Computed values

formula & symmetry & system & functional & remark & result & experiment \\
\hline
tetragonal Co1 Ni1 Ru1 & I4mm & - & LDA & doubtful & net magnetic moment 0.0 μB/atom & - \\
RuNiSi4 & P4/mmm & +3% biaxial strain in the (110) plane, other dimensions held & PBE & - & mean distance to the nearest neighbour 2.425 Å; shortest distance from Si to its first shell of neighbours 2.410 Å; longest distance from Si to its first shell of neighbours 3.070 Å & - \\
monoclinic Ag3 Au2 Ga2 In5 & Cm & - & optB88-vdW & doubtful: it includes the strain energy of another functional's geometry & formation energy 0.0 eV/atom & - \\
cubic palladium monocarbide (PdC) & Fm3̄m & - & PBE & - & density 9.044 g/cm³; mean distance to the nearest neighbour 2.215 Å; lattice constant a 4.431 Å; mean distance from the Pd site to its 6 nearest neighbours 2.215 Å & - \\
orthorhombic Ca2 Cr6 Ge6 Sr1 & Immm & - & PBE & - & largest spin moment on one atom 2.730 μB & - \\
cubic lanthanum dihydride & - & - & r2SCAN & without LO-TO splitting & highest zone-center phonon frequency 962 cm-1 & - \\
hexagonal Ge1 Si1 & P6̄m2 & (0001)-plane biaxial strain: -0.8% & r2SCAN & - & lattice constant a 3.876 Å; lattice constant c 6.469 Å; density 3.975 g/cm³; mean distance to the nearest neighbour 2.374 Å; shortest distance from Ge to its first shell of neighbours 2.383 Å; longest distance from Ge to its first shell of neighbours 2.462 Å & - \\
ScYO3 & R3c & -2.25% uniaxial strain along [0001] & r2SCAN & - & mean electron effective mass 1.05 m_e & - \\
trigonal magnesium phosphide (Mg₃P₂) & P3̄m1 & - & PBEsol & without LO-TO splitting & highest zone-center phonon frequency 339 cm-1 & - \\
tetragonal Ba2 Ga1 O6 Ta1 & P4/mmm & - & revPBE & doubtful: it includes the strain energy of another functional's geometry & formation energy -2.6 eV/atom & - \\
rhombohedral Al3 Ga4 P7 & R3m & - & PBEsol & - & hole mass (harmonic mean over directions) 0.276 m_e & - \\
K2OsH5Br & I4mm & - & PBE & not the ground state; doubtful: the gap is so narrow that the bands may be inverted & hole mass (harmonic mean over directions) 1.241 m_e & - \\
thortveitite-type In2Ge2O7 & C2/m & - & PBEsol & - & shortest distance from O to its first shell of neighbours 1.733 Å; longest distance from O to its first shell of neighbours 1.767 Å & - \\
tetragonal Al2 Cu1 Rh1 & P4/mmm & at 12 GPa & PBEsol & - & lattice constant a 2.906 Å; lattice constant c 5.808 Å; density 7.465 g/cm³; mean distance to the nearest neighbour 2.510 Å; mean distance from the Cu site to its 8 nearest neighbours 2.505 Å & - \\
monoclinic copper indium diselenide (CuInSe₂) & C2/m & in the unit cell of CuInS₂ & PBE & - & density of states within about 0.2 eV of the Fermi level 0.360 states/eV per atom; mean Fermi velocity 5.369 10⁵ m/s & - \\
W2IrPt & Pmm2 & -1.5% biaxial strain in the (100) plane & r2SCAN & - & longest distance from Pt to its first shell of neighbours 2.795 Å; strain normal to the (100) plane 1.086 % & - \\
hexagonal Ca3 Se1 Te2 & P6̄m2 & - & PBE & - & mean electron effective mass 0.51 m_e & - \\
rutile titanium dioxide & - & (100) biaxial strain, ε_∥ = +3%, ε_⊥ = 0 & PET-MAD-S 1.6 (machine-learned potential) & - & energy relative to the unstrained cell 28.90 meV/atom; mean in-plane stress, positive in tension 14.15 GPa & - \\
tetragonal Ga1 In4 P5 & I4̄m2 & - & PET-OMAD-S (machine-learned potential) & without LO-TO splitting & highest zone-center phonon frequency 338 cm-1 & - \\
hexagonal copper gallium diselenide (CuGaSe₂) & P6₃/mmc & (0001)-plane biaxial strain: +1.5% & PBEsol & - & volume 23 Å³/atom & unstrained CuGaSe2 (I-42d): volume = 21.76 Å³/atom (293 K, diffraction) \\
monoclinic C3 Nb4 Ta2 & Cm & - & PBE & - & formation energy -0.6 eV/atom & - \\
orthorhombic Nb1 O8 V3 & Cmmm & strained +2.25% in shear between [001] and [010] & PBE & - & density of states within about 0.4 eV of the Fermi level 0.437 states/eV per atom; spin polarisation near the Fermi level 84.64 %; largest spin moment on one atom 1.281 μB & - \\
orthorhombic O6 Si2 Sn1 & C222 & +2% [010] uniaxial strain & LDA & - & lattice constant a 5.147 Å; lattice constant b 9.619 Å; lattice constant c 5.750 Å; density 3.160 g/cm³; mean distance to the nearest neighbour 1.636 Å; shortest distance from O to its first shell of neighbours 1.597 Å & - \\
cubic Al3 N4 Y1 & Pm3̄m & - & SevenNet-0+D3(BJ) (machine-learned potential) & - & volume 11 Å³/atom & - \\